DFT results

Formula & Space group & Functional & Result & experiment \\
\hline
α-AlLiO$_2$ & - & r2SCAN0 & V/N 8 A^3/atom & AlLiO2 (P41212): volume = 10.43 Å³/atom (345 K, diffraction) \\
ZnAl2S4 & I-4 & DFT-r2SCAN & calculated density 2.82 g/cc; signed distance to the hull of all other phases (positive above) -23 meV per atom; cohesive energy per atom 4.12 eV atom⁻¹ & ZnAl2S4 (wurtzite, P63mc): density = 2.65 g/cm³ \\
perovskite CaIrO$_3$ & - & r2SCAN+rVV10 & calculated density 8.23 g/cc; signed distance to the hull of all other phases (positive above) 42 meV per atom; cohesive energy per atom 5.58 eV atom⁻¹; D(E$_F$) 0.32 per eV per atom & - \\
AlFe$_2$Ni & #131 & DFT-r2SCAN & total magnetic moment per atom 1.4 μB per atom & AlFe2Ni (inverse Heusler, Hg2CuTi type, F-43m): saturation moment per atom = 1.115 μB (SQUID magnetometry) \\
Ag$_3$CsP$_2$Rb$_2$ & #166 & HSEsol & total magnetic moment per atom 0.0 μB per atom & - \\
TlInI2 & Amm2 & DFT-HSE06 & computed direct gap E$_g$^dir 1.97 eV & - \\
CFeN$_2$ & #194 & DFT-PBE & E$_{form}$ 0.2 eV atom⁻¹ & - \\
CsF$_6$FeHg & #216 & the learned potential PET-OMATPES, at its own relaxed structure and not DFT's & equilibrium volume predicted by a machine-learned interatomic potential 17.42 A^3/atom; MLIP formation energy (MLIP-relaxed structures) -2.353 eV atom⁻¹; machine-learned force field energy above the hull of competing phases at MLFF-optimised geometries 61 meV per atom & - \\
F$_4$H$_4$NP & #12 & r2SCAN+D4 & calculated density 1.72 g/cc & - \\
S$_2$Te$_3$Zr$_3$ & #166 & DFT-r2SCAN & calculated density 5.61 g/cc; signed distance to the hull of all other phases (positive above) 56 meV per atom; cohesive energy per atom 5.08 eV atom⁻¹; D(E$_F$) 0.25 per eV per atom & - \\
BaCdPb & #187 & DFT-r2SCAN & V/N 36 A^3/atom & - \\
Be$_4$Gd$_7$LaO$_{16}$ & #1 & DFT-r2SCAN & V/N 12 A^3/atom & - \\
TbCuS2 & P21/c & DFT-r2SCAN & calculated density 6.38 g/cc; signed distance to the hull of all other phases (positive above) -19 meV per atom & - \\
HfSeTe & #156 & r2SCAN+rVV10 & computed band-gap energy 0.0 eV & - \\
CrF$_6$LiPd & #163 & r2SCAN+U & total magnetic moment per atom 0.1 μB per atom & - \\
Co$_2$CsF$_7$ & #26 & r2SCAN+U fit to orders, Monte Carlo & antiferromagnetic ordering temperature T_N by total-energy mapping 320 K & - \\